Calculated properties

## Ti3TaP4 (space group C2), at 8 GPa
r2SCAN results
cell volume per atom: 14.9 Å³/atom

## Ni3Se (space group Cmcm)
MACE-MPA-0 (machine-learned potential) results
cell volume per atom: 12.3 Å³/atom

## AgZrGe (space group I4/mmm)
OFR2 results
cell volume per atom: 18.1 Å³/atom

## η-Sn4Au (space group Ccce), +1.2% uniaxial strain parallel to [100]
SevenNet-l3i5 (machine-learned potential) results
cell volume per atom: 26.4 Å³/atom
experimental value: unstrained Sn4Au (Aea2): volume = 24.84 Å³/atom (diffraction)

## LiHf2Cl6 (space group P-31m)
AM05 results
cell volume per atom: 21.7 Å³/atom

## CdS (space group P3m1)
r2SCAN results
cell volume per atom: 25.5 Å³/atom
experimental value: CdS (F-43m): volume = 24.81 Å³/atom (diffraction)

## Mn5Fe2Co3 (space group P4/mmm), -2% biaxial strain in the (100) plane
PBEsol results
cell volume per atom: 10.7 Å³/atom

## ordered Mg0.5Cd0.25Zn0.25S (space group Cm), at 3 GPa
r2SCAN results
cell volume per atom: 21.5 Å³/atom

## C6H15N3O7 (space group P2_1), at 1 GPa
r2SCAN+D3(BJ) results
cell volume per atom: 7.9 Å³/atom
experimental value: C6H15N3O7 (P21) at ambient pressure: volume = 8.63 Å³/atom (98 K, diffraction)

## K2SeCl2Br4 (space group I4/m)
PBEsol results
cell volume per atom: 29.2 Å³/atom

## LaLuAl2O6 (space group P4/mmm)
PBEsol results
cell volume per atom: 10.2 Å³/atom

## WC2 (space group R-3m)
HSE03 results
cell volume per atom: 8.4 Å³/atom

## In5NiY3 (space group P-62m)
PBEsol results
cell volume per atom: 22.7 Å³/atom

## AlBiO3 (space group Pcca)
SevenNet-l3i5 (machine-learned potential) results
cell volume per atom: 13.9 Å³/atom

## BiLuC3N6 (space group R3), (0001) in-plane biaxial strain of +2%
PET-OMat-S (machine-learned potential) results
cell volume per atom: 17.0 Å³/atom

## Ni7PdPtMn3 (space group Pmmm), at 6 GPa
SOGGA results
cell volume per atom: 11.2 Å³/atom